At the HSE level, LiNbO3-type ZnTiO3 (space group R3c) (-4.5% uniaxial strain along [0001], other dimensions held) shows a theoretical lowest direct bandgap of 4.670 eV. Experimentally, unstrained ZnTiO3 (R-3) has a band gap of 3.1 eV.
At the HSE12s level, GeS (space group P3m1) shows a theoretical lowest direct bandgap of 2.438 eV. Experiment gives GeS (Pnma) a smallest direct gap of 1.7 eV (single crystal, 20 K, photoreflectance).
At the ωB97X level, BSF (space group R3m) (on the lattice of BSeF) shows a theoretical lowest direct bandgap of 10.45 eV.
At the HSE06+D3(BJ) level, H₂AlBr₅ (space group P1) shows a theoretical lowest direct bandgap of 5.540 eV, a polycrystalline shear modulus in the Voigt-Reuss-Hill approximation of 5.07 GPa, an aggregate Young's modulus Y (VRH) of 12.27 GPa and a νH of 0.210.
According to LDA, K₃GeSe₃ (space group C2/m) has a theoretical lowest direct bandgap of 1.994 eV.
At the DD-PBE0 level, ZnHgO2 (space group C2/c) (-4.5% biaxial strain in the (001) plane, other dimensions held) shows a theoretical lowest direct bandgap of 2.580 eV.
According to WC, ordered Mg₀.₅Zn₀.₅S (space group I4̄2d) has a theoretical lowest direct bandgap of 2.577 eV.
At the HSE level, cubic CaGeO3 perovskite (space group Pm-3m) shows a theoretical lowest direct bandgap of 3.849 eV.